DFT results

compound & symmetry & system & experimental value & functional & result \\
\hline
Y6CoO12 & R-3 & on the lattice of Sc6CoO12 & - & HSE06 & density of states N(E) averaged over approximately E$_{F}$ ± 0.4 eV 0.148 states/eV per atom; spin polarization near the Fermi level -97.44 % \\
GaAsO4 & Cmmm & - & GaAsO4 (P3121): volume 13.61 Å³/atom (173 K, diffraction) & PBEsol & atomic volume 9.6 Å^3/atom \\
Ca$_{2}$AsN$_{3}$ & Cmc2$_{1}$, #36 & - & - & r2SCAN & mass per unit volume 3.623 g/cm^3; average nearest-neighbor distance ⟨d$_{NN}$⟩ 1.984 Å; a-axis lattice constant 11.11 Å; lattice constant b 6.412 Å; cell parameter along the c axis 5.074 Å; mean Ca–neighbor distance (4 nearest neighbors) 2.411 Å \\
MnHfSb2 & P-3m1 & - & - & r2SCAN & density of states N(E) averaged over approximately E$_{F}$ ± 0.4 eV 0.377 states/eV per atom; spin polarization near the Fermi level 0.14 %; maximum local spin moment 4.148 μ_B \\